Calculated properties

* Zr2NbRh2 (Immm): HISS (remark: without LO-TO splitting) top zone-centre optical mode 248 1/cm
* C2H8IN (C2/m): rVV10 (remark: without LO-TO splitting) top zone-centre optical mode 3063 1/cm
* Y2MnPt3Si4 (P-4m2): DFT-PBEsol (remark: without LO-TO splitting) top zone-centre optical mode 402 1/cm
* NbWAgCu (Pmm2): PET-OMat-S (machine-learned potential) (remark: without LO-TO splitting) top zone-centre optical mode 237 1/cm
* TiCo4Ge3 (I4/mmm): DFT-PBEsol (remark: without LO-TO splitting) top zone-centre optical mode 278 1/cm
* beta-InSe: r²SCAN+D3(BJ) (remark: without LO-TO splitting) top zone-centre optical mode 229 1/cm; vs observed: highest zone-centre phonon 227 cm⁻¹ (micro-Raman at room temperature)
* Lu2TaNbN4O2 (Pm): MACE-MPA-0 (machine-learned potential) (remark: without LO-TO splitting) top zone-centre optical mode 778 1/cm
* orthorhombic PbCl2, +2.25% shear strain between [010] and [100]: DFT-PBEsol (remark: without LO-TO splitting) top zone-centre optical mode 220 1/cm